cubic NbZn6 [Fm-3m] | r2SCAN meta-GGA | net magnetic moment: 0.19 μB/atom
monoclinic GaAl2N3 [Cm] | HSE06 hybrid DFT | computed band gap: 4.68 eV; vs measured: GaAl2N3 (alloy, P63mc): band gap 4.87 eV (film, optical transmittance and reflectance)
Sn4GeTe4Se [R3m] | HSE06+D3 | formation energy: -0.28 eV/atom
triclinic Mn5W(PO4)6 [P1] | r2SCAN+U | formation energy: -2.33 eV/atom